Calculated properties

r²SCAN+rVV10 run on Na4Ce3MnSe8 (R-3m) finished: magnetisation = 0.20 T, spin polarisation at Fermi level = 100 %
r2SCAN run on EuMgPd (Pnma) finished: magnetisation = 1.18 T, spin polarisation at Fermi level = 42 %
r²SCAN+rVV10 run on PuBaBr4 (C2/c) finished: magnetisation = 0.36 T
r2SCAN run on MnY3Li4Se8 (R-3m) finished: magnetisation = 0.13 T, spin polarisation at Fermi level = 100 %
r²SCAN+U run on Pu2CsBr6 (P-31m) finished: magnetisation = 0.32 T
r²SCAN+rVV10 run on C4H12Cl2CuN20 (P4nc) finished: magnetisation = 0.030 T
r2SCAN run on Ba4CuGa4 (P42/nmc) finished: magnetisation = 0.035 T, spin polarisation at Fermi level = 55 %
r2SCAN run on CoMnTaTi (P4mm) finished: magnetisation = 0.21 T, spin polarisation at Fermi level = 63 %
r²SCAN+U run on SrMnO(BO3) (Pnma) finished: magnetisation = 0.56 T
r2SCAN run on Y6Fe2In (Immm) finished: magnetisation = 0.099 T, spin polarisation at Fermi level = -21 %
r2SCAN run on AlTaCo2 (P4/mmm) finished: magnetisation = 0.47 T, spin polarisation at Fermi level = 82 % [experiment: AlTaCo2 (Fm-3m): saturation moment per atom 0.375 μB]
r2SCAN run on HfVMn (Imma) finished: magnetisation = 0.067 T, spin polarisation at Fermi level = 28 %